## CsAgAu₂Se₂ (C2/m), neutral Au on the Ag site (Au_{Ag}), 36-atom cell
DFT (PBEsol) results
calculated widest gap near the Fermi level: 1.306 eV
calculated gap between filled and empty levels: 1.306 eV

## HfZrN₂O (I4mm), neutral Zr-site vacancy (V_{Zr}), 25-atom cell
TASK results
calculated widest gap near the Fermi level: 2.333 eV
calculated gap between filled and empty levels: 0.000 eV

## 3R-silver indium oxide, P-on-In substitution (P_{In}), 1 in 7
HISS results
calculated widest gap near the Fermi level: 1.886 eV
calculated gap between filled and empty levels: 0.000 eV
experiment: undoped AgInO2 (R-3m): optical gap 1.9 eV (optical onset)

## ordered In₀.₄Al₀.₆P (C2), Cd-on-In substitution (Cd_{In}), 1 in 6
DFT (PBEsol) results
calculated widest gap near the Fermi level: 1.549 eV
calculated gap between filled and empty levels: 0.000 eV

## silver(III) oxide (Fdd2), In-on-Ag substitution (In_{Ag}), 1 in 12
DD-r2SCANH results
calculated widest gap near the Fermi level: 1.225 eV
calculated gap between filled and empty levels: 1.225 eV

## Sr₃AlO₄H (I4/mcm)
HSE06 hybrid DFT results
calculated widest gap near the Fermi level: 6.044 eV
calculated gap between filled and empty levels: 6.044 eV

## InGa₃Al₂N₆ (P31m)
DD-r2SCANH results
calculated widest gap near the Fermi level: 3.951 eV
calculated gap between filled and empty levels: 3.951 eV

## rhombohedral lanthanum gallate (R3̄c), Pb-on-Ga substitution (Pb_{Ga}), 1 in 8
HSE06 hybrid DFT results
calculated widest gap near the Fermi level: 2.526 eV
calculated gap between filled and empty levels: 0.972 eV
net spin moment of the cell: 1 μB
largest spin moment on one atom: 0.316 μB
experiment: undoped LaGaO3 (orthorhombic perovskite, Pnma): band gap 4.4 eV

## LiSrHTa2O7 (Ama2)
HISS results
calculated widest gap near the Fermi level: 4.669 eV
calculated gap between filled and empty levels: 4.669 eV

## Ga2AsSb (Pmn21), Zn substituting for Ga (next to 1 As and 3 Sb), 1 in 16
HSE06 hybrid DFT results
calculated widest gap near the Fermi level: 0.401 eV
calculated gap between filled and empty levels: 0.000 eV
experiment: undoped GaAs0.5Sb0.5 (alloy, F-43m): band gap 0.81 eV

## CsK₂Br₃ (P3̄m1)
HISS results
calculated widest gap near the Fermi level: 5.981 eV
calculated gap between filled and empty levels: 5.981 eV

## Al₂CS (P4̄m2)
revTPSS results
calculated widest gap near the Fermi level: 0.389 eV
calculated gap between filled and empty levels: 0.389 eV

## magnesium hexafluorotitanate (R3̄), Ga-on-Ti substitution (Ga_{Ti}), 1 in 4
DFT (PBEsol) results
calculated widest gap near the Fermi level: 4.447 eV
calculated gap between filled and empty levels: 0.000 eV

## silicon carbide (P3m1)
HISS results
calculated widest gap near the Fermi level: 3.159 eV
calculated gap between filled and empty levels: 3.159 eV
experiment: SiC (4H, P63mc): band gap 3.23 eV (indirect)

## GaAl5As4Sb2 (P2), neutral As vacancy (site 1 of 3), 24-atom cell
HSE06 hybrid DFT results
calculated widest gap near the Fermi level: 0.260 eV
calculated gap between filled and empty levels: 0.000 eV

## WCl₃Br (C2/m), I-on-Cl substitution (I_{Cl}) (2-fold site), 4.17% I
CAM-B3LYP results
remark: doubtful
calculated widest gap near the Fermi level: 3.924 eV
calculated gap between filled and empty levels: 3.924 eV

## Zn3Se2Te (C222)
M06 results
calculated widest gap near the Fermi level: 2.495 eV
calculated gap between filled and empty levels: 2.495 eV

## BaSi2 (P4332)
HSE06 hybrid DFT results
calculated widest gap near the Fermi level: 0.388 eV
calculated gap between filled and empty levels: 0.388 eV
experiment: BaSi2 (orthorhombic): band gap 1.3 eV (polycrystal, resistivity vs temperature)

## ZnBiInS4 (Imma)
RS-DDH results
calculated widest gap near the Fermi level: 1.264 eV
calculated gap between filled and empty levels: 1.264 eV

## ScGaAlN₃ (P6₃mc)
DSH results
calculated widest gap near the Fermi level: 4.612 eV
calculated gap between filled and empty levels: 4.612 eV

## yttrium oxyorthogermanate (C2/c), Cu-on-Ge substitution (Cu_{Ge}), 1 in 4
GW (G0W0@r2SCAN) results
calculated widest gap near the Fermi level: 2.791 eV
calculated gap between filled and empty levels: 2.260 eV

## La₂Se₂HF (P6̄m2), neutral La-site vacancy (V_{La}) (next to 3 F), 24-atom cell
M06-SX results
remark: doubtful: the cells may be in different spin or electronic states, so their differences needn't come from the stated change
calculated widest gap near the Fermi level: 2.731 eV

## ordered Ga₀.₃₇₅Al₀.₆₂₅As₀.₈₇₅Sb₀.₁₂₅ (Cm), Hg-on-Ga substitution (Hg_{Ga}) (site 2 of 3), 1 in 6
HSE06 hybrid DFT results
calculated widest gap near the Fermi level: 1.233 eV
calculated gap between filled and empty levels: 0.000 eV

## ilmenite-type zinc metastannate (R3̄), Cd-on-Sn substitution (Cd_{Sn}), 7.14% Cd
GW (G0W0@r2SCAN) results
remark: doubtful
calculated widest gap near the Fermi level: 1.663 eV
experiment: undoped ZnSnO3 (R-3): optical gap 3.7 eV (at an unstated temperature, by optical absorption)

## β-gallium(II) sulfide, Pb-on-Ga substitution (Pb_{Ga}), 6.25% Pb
r2SCAN+D3(BJ) results
calculated widest gap near the Fermi level: 0.867 eV
calculated gap between filled and empty levels: 0.000 eV
experiment: undoped GaS (P63/mmc): band gap 2.53 eV

## thortveitite-type scandium pyrogermanate, Ir-on-Ge substitution (Ir_{Ge}), 1 in 6
DFT (PBEsol) results
calculated widest gap near the Fermi level: 1.348 eV
calculated gap between filled and empty levels: 0.564 eV

## In₅AlP₄Sb₂ (P1)
HSE06 hybrid DFT results
calculated widest gap near the Fermi level: 0.482 eV
calculated gap between filled and empty levels: 0.482 eV

## Sc₃Cd₂InO₈ (Cm)
HSE06 hybrid DFT results
calculated widest gap near the Fermi level: 3.252 eV
calculated gap between filled and empty levels: 3.252 eV

## ordered W₀.₂₅Mo₀.₇₅Se₁.₇₅Te₀.₂₅ (Pm), neutral Se-site vacancy (V_{Se}) (site 7 of 7), 24-atom cell
GW (G0W0@r2SCAN) results
calculated widest gap near the Fermi level: 0.776 eV
calculated gap between filled and empty levels: 0.776 eV

## In5GaTeSe5 (P3m1), Cd substituting for Ga, 1 in 4
HISS results
calculated widest gap near the Fermi level: 0.869 eV
calculated gap between filled and empty levels: 0.076 eV
net spin moment of the cell: 1 μB
largest spin moment on one atom: 0.118 μB

## orthorhombic strontium stannate (Pnma), Nb-on-Sn substitution (Nb_{Sn}), 1 in 8
r2SCAN meta-GGA results
calculated widest gap near the Fermi level: 2.857 eV
calculated gap between filled and empty levels: 0.000 eV
experiment: undoped SrSnO3 (Pnma): band gap 4.1 eV

## Se (P212121)
HSE06+D3(BJ) results
calculated widest gap near the Fermi level: 2.283 eV
calculated gap between filled and empty levels: 2.283 eV
experiment: Se (P3121): band gap 1.8 eV (298 K)